Computed values

* Cs3AlO3 [P21/c]: r²SCAN nearest-neighbour bond length d(Al–O) 1.75 Å, nearest-neighbour bond length d(Cs–O) 2.79 Å
* Ni3Mn3Te2O16 [Cm]: r2SCAN+U width of the fully spin-polarized energy window below the VBM 0.50 eV, energy separation between the spin-up and spin-down conduction band minima 1.43 eV
* LiBaGe2 [Pnma]: r²SCAN Ba-5d N(E_F) per eV per Ba atom 0.29, Ge-4s N(E_F) per eV per Ge atom 0.006, Ge-4p N(E_F) per eV per Ge atom 0.26
* Ba2Au4InAl3 [P-4m2]: r²SCAN mean Bader charge on barium atoms 1.29 e, mean Bader charge on gold atoms -1.74 e, mean Bader charge on indium atoms 0.34 e, mean Bader charge on aluminum atoms 1.34 e
* Y3AgGa3 [C2/m]: r²SCAN plasma frequency 2.30 eV, rms electron group velocity at E_F 3.13 ×10⁵ m/s, λ × ρ_0 32.2 ×10⁻¹⁶ Ω m², plasma frequency along the direction where it is lowest 1.78 eV, maximum Drude plasma frequency 2.86 eV, ρλ product along the best axis 23.1 ×10⁻¹⁶ Ω m²
* CsNaHg2Br6 [R-3]: r2SCAN+rVV10 enthalpy of formation -1.07 eV per atom
* NbW3Mo4 [Pmmm]: r²SCAN plasma frequency 7.06 eV, rms electron group velocity at E_F 8.35 ×10⁵ m/s, λ × ρ_0 8.60 ×10⁻¹⁶ Ω m², plasma frequency along the direction where it is lowest 6.93 eV, maximum Drude plasma frequency 7.14 eV, ρλ product along the best axis 8.41 ×10⁻¹⁶ Ω m²
* Ti3Ni3Pd [P63/m]: r²SCAN mean atomic volume 13.5 Å³/atom
* Li3CeBi2 [P-3m1]: r²SCAN enthalpy of formation -0.85 eV per atom
* PdGeTe4 [P2/m]: r2SCAN+rVV10 ⟨V_Bader⟩(Pd) 18.4 Å^3, ⟨V_Bader⟩(Ge) 18.5 Å^3, ⟨V_Bader⟩(Te) 29.1 Å^3
* strontium zirconium oxide (SrZrO3) [R-3c]: r²SCAN pressure derivative of the band gap 17.1 meV/GPa, computed derivative of the band gap with respect to ln V -2.73 eV, computed direct-gap volume deformation potential a_V -1.30 eV, bulk modulus (K) 160 GPa [experiment: SrZrO3 (Pnma): bulk modulus = 157 GPa (powder, quoted from McKnight et al. and Knight and Bull)]
* TaFe2Rh [P4/mmm]: r²SCAN reflectance at a wavelength of 450 nm 63 %, reflectance at a wavelength of 550 nm 58 %, reflectance at a wavelength of 633 nm 56 %, reflectance at a wavelength of 650 nm 55 %